Calculated properties

* CaCu$_{4}$As$_{2}$ (space group R$\bar{3}$m), shear strain of +3.6% between the [11$\bar{2}$0] and [1$\bar{1}$00] directions: PET-OMat-S (machine-learned potential) strain energy per atom 2.852 meV atom⁻¹, τ 1.553 GPa
* Cd$_{3}$Zn$_{5}$S$_{4}$Se$_{4}$ (space group P3m1): DFT-LDA m$_{e}$* 0.09 m₀
* CrAs$_{2}$ (space group P6$_{3}$/mmc): DFT (PBEsol) (remark: without LO-TO splitting) top zone-centre optical mode 405 cm⁻¹
* NiPtO$_{4}$ (space group P$\bar{3}$m1), -3% strain along [0001], no Poisson relaxation: optB88-vdW (remark: doubtful: the gap is so narrow that the bands may be inverted) hole eff. mass (directional harmonic avg.) 2.480 m₀
* Ta$_{2}$W$_{3}$Sn (space group Cmmm): SG4 DOS near E$_{F}$ (about ±0.2 eV) 0.584 states/eV per atom
* NbTiSe$_{4}$ (space group Cmmm): hybrid DFT (HSE06) DOS near E$_{F}$ (about ±0.2 eV) 0.392 states/eV per atom
* Sn$_{2}$SSe$_{3}$ (space group P$\bar{1}$): vdW-DF2 (remark: doubtful: it includes the strain energy of another functional's geometry) ΔE$_{f}$ -0.21 eV/atom
* Ti$_{2}$Ag (space group I4/mmm), -0.75% [001] uniaxial strain: MACE-MPA-0 (machine-learned potential) strain energy per atom 0.249 meV atom⁻¹, axial stress under uniaxial loading (tensile positive) -0.617 GPa
* TiSn$_{2}$S$_{3}$Se$_{3}$ (space group R3), -2% [11$\bar{2}$0] uniaxial strain: HSE06+D3 atomic volume 23.9 Å^3/atom
* LuCuO$_{2}$ (space group R$\bar{3}$m): MACE-MPA-0 (machine-learned potential) C44 21.39 GPa, polycrystalline Poisson's ratio ν (Hill average) 0.352
* rock salt TlCl, -1% biaxial strain parallel to (110): hybrid DFT (HSE06) atomic volume 34.2 Å^3/atom [experiment: unstrained TlCl (Pm-3m): volume = 29.68 Å³/atom (diffraction)]
* In$_{2}$Ga$_{3}$As$_{2}$Sb$_{3}$ (space group Imm2): SevenNet-0 (machine-learned potential) frequency of the lowest Γ-point optical mode (negative values denote imaginary frequencies) 36.40 cm⁻¹
* PuPt$_{2}$Si$_{2}$ (space group P4/nmm), +1% biaxial strain parallel to (001): PET-OMat-S (machine-learned potential) (remark: not the ground state) atomic volume 17.7 Å^3/atom
* Sn$_{5}$Ge$_{2}$Si$_{3}$ (space group Imm2): DFT (r2SCAN) DOS near E$_{F}$ (about ±0.2 eV) 0.076 states/eV per atom
* GeSiO$_{4}$ (space group Fdd2): vdW-DF-cx (remark: doubtful) hole eff. mass (directional harmonic avg.) 3.089 m₀
* Pt$_{5}$InGe (space group P4/mmm), +0.75% biaxial strain parallel to (001): DFT (r2SCAN) atomic volume 16.4 Å^3/atom